DFT results

Compound; Space group; Case; Theory; Result; experimental value
ZnCdMgS3; R3m, No. 160; +1% strain applied along the [11-20] axis; DFT-HSE06; theoretical minimum direct energy gap 2.858 eV; -
InGa2AlP4; P-42m; -; WC; theoretical minimum direct energy gap 1.311 eV; -
In2Cd2O5; R3m, No. 160; -; LAK; theoretical minimum direct energy gap 0.792 eV; -
HfSe3 (hafnium triselenide); P21/m, No. 11; biaxially strained by -1.5% in the (001) plane, cell otherwise fixed; r²SCAN+rVV10; theoretical minimum direct energy gap 0.608 eV; -
ZnPb3S3Te; Pm, No. 6; -; HISS; "theoretical minimum direct energy gap 2.037 eV; directionally averaged hole effective mass (harmonic mean) 1.044 m_e"; -
InGeSbI6; P312, No. 149; -; DFT-HSE06; theoretical minimum direct energy gap 1.593 eV; -
InCaO2Cl; C2/m, No. 12; -; MN15-L; theoretical minimum direct energy gap 3.642 eV; -
RhCdTlI6; P312, No. 149; -; DFT-HSE06; theoretical minimum direct energy gap 2.144 eV; -
Al3BP3As; Pmm2, No. 25; biaxial ε_∥ = -0.75%, (001) plane; DD-RSH-CAM; theoretical minimum direct energy gap 1.593 eV; -
ordered Cd0.8Hg0.2Se0.2Te0.8; I-4m2, No. 119; -; DFT-HSE06; theoretical minimum direct energy gap 1.028 eV; -
ordered Ga0.75Al0.25Sb; P3m1, No. 156; -; DFT-r2SCAN; theoretical minimum direct energy gap 0.451 eV; -
ordered GeS0.5Se0.25Te0.25; Cm, No. 8; under an applied pressure of 1.5 GPa; B3LYP; theoretical minimum direct energy gap 0.887 eV; -
ordered Ga0.25Al0.75N; R3m, No. 160; under an applied pressure of 8 GPa; GW (G0W0@HSE06); theoretical minimum direct energy gap 5.385 eV; Ga0.25Al0.75N (alloy, wurtzite, P63mc): band gap = 5.25 eV (film, 300 K, deep-UV photoluminescence)
ordered In0.5Ga0.5N; I-42d, No. 122; biaxial ε_∥ = +0.5%, (001) plane; r²SCAN0; theoretical minimum direct energy gap 2.330 eV; In0.5Ga0.5N (alloy, wurtzite, P63mc): band gap = 1.75 eV (film, 295 K, optical absorption)
Ge5Si; I-4m2, No. 119; -; DFT-PBEsol; theoretical minimum direct energy gap 0.441 eV; -
ordered SrS0.2Se0.8; I4/mmm, No. 139; under an applied pressure of 2 GPa; WC; theoretical minimum direct energy gap 2.100 eV; -
ordered Mg0.25Cd0.25Zn0.5S; P-42m, No. 111; -; BLYP; theoretical minimum direct energy gap 2.024 eV; -
ZrIn2F6; P-3m1, No. 164; biaxial ε_∥ = -2.4%, (0001) plane; MS0; theoretical minimum direct energy gap 3.702 eV; -
HfSi5C6; R3, No. 146; biaxial ε_∥ = -3%, (0001) plane; DFT-HSE06; theoretical minimum direct energy gap 2.997 eV; -
alpha-molybdenum(IV) telluride; -; biaxial ε_∥ = -3%, (0001) plane; DD-r²SCANH; theoretical minimum direct energy gap 1.534 eV; unstrained MoTe2 (P63/mmc): smallest direct gap = 1.03 eV (room-temperature photoluminescence)
Al2Ga3InP6; P3m1, No. 156; -; DFT-PBEsol; theoretical minimum direct energy gap 0.955 eV; -
ordered Mg0.5Cd0.5S; R3m, No. 160; biaxially strained by +1.5% in the (0001) plane, cell otherwise fixed; DD-PBE0; theoretical minimum direct energy gap 3.177 eV; -
Al4GaAs2N3; C2, No. 5; at the lattice parameters of GaAl4P2N3; DFT-HSE06; theoretical minimum direct energy gap 2.169 eV; -
ordered Rb0.5K0.5LiTe; P4mm, No. 99; -; DFT-PBEsol; theoretical minimum direct energy gap 2.378 eV; -
MoLaN3; Pmc21, No. 26; -; r²SCAN+SOC; theoretical minimum direct energy gap 1.758 eV; -
InNbO4 (indium orthoniobate); Cmcm, No. 63; -; DFT-HSE06; theoretical minimum direct energy gap 5.278 eV; -
ordered MgS0.25Se0.5Te0.25; P-4m2, No. 115; -0.8% strain applied along the [110] axis; r²SCAN+rVV10; theoretical minimum direct energy gap 2.657 eV; -
AlHgSI; P3m1, No. 156; -; DFT (LDA); theoretical minimum direct energy gap 0.556 eV; -
orthorhombic AgCNS; Pnnm, No. 58; biaxial ε_∥ = -3%, (001) plane; DFT-HSE06; theoretical minimum direct energy gap 3.433 eV; -
MgSrSe2; R-3m, No. 166; biaxial ε_∥ = +1.5%, (0001) plane; PBEsol0; theoretical minimum direct energy gap 3.532 eV; -
BiHgSrK; F-43m, No. 216; -; DFT-HSE06; theoretical minimum direct energy gap 1.066 eV; -
HfRb2Cl2I4; C2/m, No. 12; -1% strain applied along the [100] axis; DFT-HSE06; theoretical minimum direct energy gap 3.436 eV; -